- rhombohedral N2S6V (#146): HSE06+D3(BJ) mean atomic volume 16.3 Å^3/atom
- trigonal Au2CaGa2Sc (#164), at 2 GPa: r2SCAN meta-GGA minimum optical phonon frequency ω_min at the Γ point (imaginary modes negative) 69.05 cm^-1
- Ti2Al3 (Fdd2): DFT (PBEsol) resistivity ρ at 300 K 32.2 micro-ohm cm
- HfSiO4 (I41/amd): r2SCAN meta-GGA minimum optical phonon frequency ω_min at the Γ point (imaginary modes negative) 147.0 cm^-1, orientation-averaged phonon thermal conductivity at 300 K 20.07 W/m·K, in-plane (⊥ c) lattice thermal conductivity at 300 K 19.26 W/m·K, lattice thermal conductivity κL along c at 300 K 21.69 W/m·K, average lattice thermal conductivity of the isotopically pure crystal at 300 K 20.21 W/m·K [measured: thermal conductivity = 11 W/(m K) (polycrystal, 295 K)]
- tetragonal IrMo6Pt (#123): rMS-RPBEl mean density of states in a window of roughly ±0.2 eV centred on EF 0.900 states/eV per atom
- orthorhombic AlInPSb (#26): PET-OMat-S (machine-learned potential) minimum optical phonon frequency ω_min at the Γ point (imaginary modes negative) 35.60 cm^-1, orientation-averaged phonon thermal conductivity at 300 K 12.32 W/m·K, average lattice thermal conductivity of the isotopically pure crystal at 300 K 12.40 W/m·K
- 3R-WS2 (R3m): SCAN calculated band gap 1.30 eV [measured: optical gap = 2.07 eV (3R)]
- GaAl3N4 (P-43m), +1.5% biaxial strain in the (111) plane: PBEsol on HSE06 bands+SOC (remark: doubtful) directionally averaged hole mobility at 300 K 50.87 cm2/V·s, out-of-plane hole mobility at 300 K (normal to the strain plane) 119.4 cm2/V·s
- cubic Ta3Te (#223): r2SCAN meta-GGA mean density of states in a window of roughly ±0.2 eV centred on EF 0.488 states/eV per atom
- trigonal BeCdS4Zn2 (#156), +2.25% shear strain between [1-100] and [0001]: r2SCAN meta-GGA mean nearest-neighbor separation 2.272 Å, shortest Zn–X distance (X in the first shell) 2.306 Å, largest Zn–ligand distance in the first coordination shell 2.334 Å
- orthorhombic Ag2BaS4Sn (#23): optB88-vdW (remark: without LO-TO splitting) highest Γ-point phonon frequency 319 cm^-1
- orthorhombic AgFrS (#63): DD-r²SCANH calculated minimum direct band gap 3.614 eV
- triclinic Bi2Cs2O5 (#1): AM05 calculated minimum direct band gap 1.581 eV
- trigonal Na2P2Th (#164), +4.5% uniaxial strain along [0001], other dimensions held: r2SCAN meta-GGA minimum optical phonon frequency ω_min at the Γ point (imaginary modes negative) 113.0 cm^-1, one-third of the trace of the high-frequency dielectric tensor 8.024, directionally averaged long-wavelength refractive index 2.833
- h-boron nitride, +1.5% shear strain between [11-20] and [1-100]: rVV10 energy relative to the unstrained structure 2.157 meV per atom, shearing stress 5.082 GPa
- tetragonal Cu4Ti3 (#139), +1% biaxial strain in the (001) plane: DFT (PBEsol) minimum optical phonon frequency ω_min at the Γ point (imaginary modes negative) 114.3 cm^-1
- rhombohedral Hg3S5Zn2 (#160): Stillinger-Weber (force field) single-crystal elastic constant C44 23.13 GPa, Poisson's ratio from the Hill-averaged bulk and shear moduli 0.350, longitudinal wave velocity of the polycrystalline aggregate 4.297 km s⁻¹, vt (polycrystal) 2.062 km s⁻¹, Debye characteristic temperature from elastic data 243.3 K
- MgCdZnO3 (R3m): HSEsol bulk modulus B0 128 GPa
- tetragonal AgAlO4Si (#82): r2SCAN meta-GGA average electron effective mass 0.46 m_e
- pyrite-type NiS2 (Pa-3): r2SCAN meta-GGA mean density of states in a window of roughly ±0.4 eV centred on EF 0.721 states/eV per atom, modulus of rigidity (Hill average) 40.51 GPa, Young's modulus E in the Hill approximation 108.5 GPa, single-crystal elastic constant C11 140.9 GPa, single-crystal elastic constant C12 97.99 GPa, single-crystal elastic constant C44 61.87 GPa
- In2Ga2AsP3 (C2): PET-OMAD-S (machine-learned potential) mean atomic volume 23.2 Å^3/atom
- tetragonal CdSiP2 (cadmium silicon phosphide) (#122): DFT (PBEsol) bulk modulus B0 83 GPa [measured: bulk modulus = 97 GPa (chalcopyrite)]
- monoclinic C3Cd2MgN6 (#12): DFT (PBEsol) mean atomic volume 12.3 Å^3/atom
- tetragonal AuLiO4Sr2 (#123): M11-L average electron effective mass 0.93 m_e